DFT results

DFT-PBEsol gives tetragonal Ag1 Al2 Ni1 Ru1 in #107 ((001)-plane biaxial strain: +1.5%) a room-temperature resistivity of 11.6 uOhm cm.

rVV10 gives NbCdI4 in C2/m (remark: doubtful: the cells may be in different spin or electronic states, so their differences needn't come from the stated change; without LO-TO splitting) a highest phonon wavenumber at q = 0 (without LO–TO splitting) of 197 cm⁻¹.

DFT-PBEsol gives rhombohedral Al4 As4 In1 Sb1 in #160 a c13 of 34.59 GPa, a c33 of 124.8 GPa, a c44 of 29.69 GPa, a VRH Poisson's ratio of 0.274, an empirical-model Hv of 5.115 GPa and a longitudinal sound speed in the polycrystalline material of 5.052 km/s.

DFT-HSE06 predicts that trigonal Cd5 Hg3 S5 Se3 in #156 has a calculated E_g of 0.77 eV.

DFT (LDA) predicts that skippenite (Bi₂Se₂Te) ((0001)-plane biaxial strain: -0.75%) has a strain energy of 0.867 meV per atom and an average in-plane stress (σ_xx + σ_yy)/2 (tensile > 0) of -0.610 GPa.

DFT-r2SCAN gives Hf3TaC2N2 in Cmmm a D_calc of 13.62 g/cc, a nearest-neighbor distance averaged over all atoms of 2.253 angstrom, a length of lattice vector a of 6.433 angstrom, a b-axis length of 9.046 angstrom, a cell parameter along the c axis of 3.218 angstrom and an average distance from the Ta site to its 6 nearest neighbors of 2.255 angstrom.

r²SCAN+rVV10 predicts that L21 NbCo₂Al has a net magnetic moment μ of 0.50 μB per atom. In the lab, NbCo2Al (Fm-3m) shows a saturation moment per atom of 0.338 μB (at 4.2 or 5 K).

GFN1-xTB (tight binding) gives rhombohedral Al4 As5 B1 in #160 a Hill shear modulus of 27.28 GPa, an aggregate Young's modulus Y (VRH) of 73.43 GPa, a c11 of 118.2 GPa, a c12 of 62.78 GPa, a c13 of 50.98 GPa and a c33 of 151.4 GPa.

DFT-HSE06 predicts that AgNbO3 in P4mm has a calculated lowest direct bandgap of 3.198 eV. When AgNbO3 (Pbcm) is measured, the band gap is 2.8 eV (polycrystal, UV-vis absorption).

DFT-r2SCAN gives tetragonal Be1 N2 O1 Pb3 in #123 (remark: without LO-TO splitting) a highest phonon wavenumber at q = 0 (without LO–TO splitting) of 1180 cm⁻¹.

DFT-r2SCAN gives tetragonal Al5 Cu1 W2 in #123 (remark: doubtful) a room-temperature resistivity of 20.5 uOhm cm.

DFT-PBEsol predicts that rhombohedral Pb1 Sn1 in #166 has a cell volume per atom of 38.1 Å3/atom.